1. GaSCl (space group No. 38), biaxial ε_∥ = +0.75%, (001) plane: HSE12 calculated smallest valence-to-conduction band gap at the same k-point 4.656 eV
2. Pb2SeTe (space group P-3m1): LDA calculated smallest valence-to-conduction band gap at the same k-point 0.763 eV [expt.: PbSe0.5Te0.5 (alloy, Fm-3m): band gap = 0.3 eV (300 K, optical gap)]
3. C2H18CdN2O12S2 (space group P-1), at 1 GPa: B3LYP+SOC calculated smallest valence-to-conduction band gap at the same k-point 6.953 eV
4. Sn3Mg4GeN8 (space group No. 1): MVS calculated smallest valence-to-conduction band gap at the same k-point 2.378 eV